Computed values

| compound | symmetry | system | lab value | functional | remark | result |
|---|---|---|---|---|---|---|
| KBiP2S6 | P21 | - | - | r²SCAN | - | heat of formation -0.63 eV per atom |
| V-phase Sc2AlSi2 | - | - | - | r²SCAN | - | crystallographic density Dx 3.32 g/cm³; ΔE vs. competing phases -25 meV per atom; crystal binding energy relative to isolated atoms 4.94 eV per atom; D(EF) 0.31 per eV per atom |
| triclinic CaGe2O5 | - | - | - | r2SCAN+rVV10 | - | compression modulus 143 GPa |
| alpha-diplatinum silicide | - | - | - | RPBE | −0.47 eV on another face | energy of hydrogen adsorption with the revised Perdew–Burke–Ernzerhof (RPBE) functional 0.03 eV |
| C14 YOs2 | - | - | formation enthalpy = -74.4 kJ/mol (powder, direct synthesis calorimetry at 1473 K) | r2SCAN+rVV10 | - | heat of formation -0.31 eV per atom |
| (11-1)-oriented FeSbS surface | P21/c, no. 14 | no spin | - | r2SCAN+rVV10 | - | γ_surf 1.41 J/m² |
| PtS2 (platinum(IV) sulfide) | P-3m1, no. 164 | - | volume = 18.26 Å³/atom (diffraction) | vdW-DF-cx | - | cell volume per atom 17.6 Å³/atom |
| LaBi15O24 | P1, no. 1 | - | - | r2SCANh | - | heat of formation -1.38 eV per atom |
| Ba3SnO5 | I4/mcm | - | - | HSE06 | - | theoretical Eg (direct) 2.90 eV; bandgap calculated with spin–orbit coupling (SOC) 2.88 eV |
| Nb5Se8 | C2/m, no. 12 | - | - | r2SCAN+rVV10 | - | exfoliation energy per unit area 27.5 meV Å⁻²; non-dispersion part of the exfoliation energy 6.86 meV Å⁻² |
| ThMn2Ge2 | I4/mmm | - | - | r²SCAN | - | compression modulus 98 GPa |
| Ca2Zr7O16 | R-3, no. 148 | - | - | r²SCAN | - | shear modulus 92 GPa; modulus of elasticity 237 GPa |
| (131)-oriented Zr2CdIn3 surface | Cmmm, no. 65 | - | - | RPBE | - | energy of nitrogen adsorption with the revised Perdew–Burke–Ernzerhof (RPBE) functional -1.49 eV |
| Pd12ZnBi3 | P4/mmm | (001) surface | - | r²SCAN | - | γ_surf 1.13 J/m² |
| wurtzite cadmium(II) selenide | P63mc, no. 186 | Cu interstitial | - | the study of a defect (r2SCAN, against HSE06's band edges) | - | formation energy of the defect with the Fermi level at mid-gap, under growth conditions that favour it 0.63 eV; interstitial formation energy at mid-gap (elemental reference) 0.63 eV |
| (001)-oriented CaNiGe surface | P4/nmm, no. 129 | - | - | RPA, on RPBE's structures | - | CO adsorption energy E_ads calculated within the random-phase approximation (RPA) -0.40 eV |
| ScAlN2 | Pmc21 | (110) surface | - | r²SCAN | - | γ_surf 1.72 J/m² |
| MnPd7 | Fm-3m | (111) surface, slab: large | - | RPBE | - | energy of sulfur adsorption with the revised Perdew–Burke–Ernzerhof (RPBE) functional -1.21 eV |
| (120)-oriented orthorhombic lanthanum indium oxide surface | - | - | - | r²SCAN | - | γ_surf 1.31 J/m² |
| PrCu2Ge2 | I4/mmm | (112) surface | - | r²SCAN | - | workfunction 4.16 eV |
| CaBiCrO5 | Pbca, no. 61 | - | - | r2SCAN+U | - | crystallographic density Dx 5.42 g/cm³; ΔE vs. competing phases 24 meV per atom |
| Ba2Mg(BO3)2 | R-3m, no. 166 | - | - | r2SCAN+U ΔSCF | - | Stokes shift energy of trivalent cerium 0.75 eV |
| U2Re | C2/m | no spin | - | r²SCAN | - | cell volume per atom 18.2 Å³/atom |
| Ti3S | Cmcm, no. 63 | - | - | r²SCAN | - | cell volume per atom 15.0 Å³/atom |
| Ga14AlVO24 | P1, no. 1 | - | - | r²SCAN | - | shear modulus 79 GPa; modulus of elasticity 206 GPa |
| Pd7Te | Fm-3m | (111) surface | - | r²SCAN | on the Pd side of (111), next to Pd | dissociation barrier of adsorbed H2O (r2SCAN) 1.12 eV; DFT-r2SCAN reaction barrier for H2O dissociation starting from the free molecule and clean surface 0.69 eV; r2SCAN energy of H2O fragments coadsorbed on neighboring sites -0.15 eV; H2O dissociation TS energy (r2SCAN) 0.689 eV |
| Ca7Sn16TaO32 | P1, no. 1 | - | - | r2SCANh | - | heat of formation -2.01 eV per atom |
| CdTi4N3 | P63/mmc | - | - | LDA | - | compression modulus 208 GPa |
| Sr8Sb5I | I-4, no. 82 | - | - | r2SCAN+rVV10 | - | shear modulus 22 GPa; modulus of elasticity 53 GPa |
| Ni2PdTe4 | Fd-3m, no. 227 | - | - | PBEsol | - | magnetization M 0.00 Bohr magnetons per atom |
| Hf24PbSi15 | Imm2 | - | - | r²SCAN | - | heat of formation -0.78 eV per atom |
| NiPdGe | P4/nmm | (110) surface, no spin | - | r²SCAN | - | γ_surf 1.51 J/m² |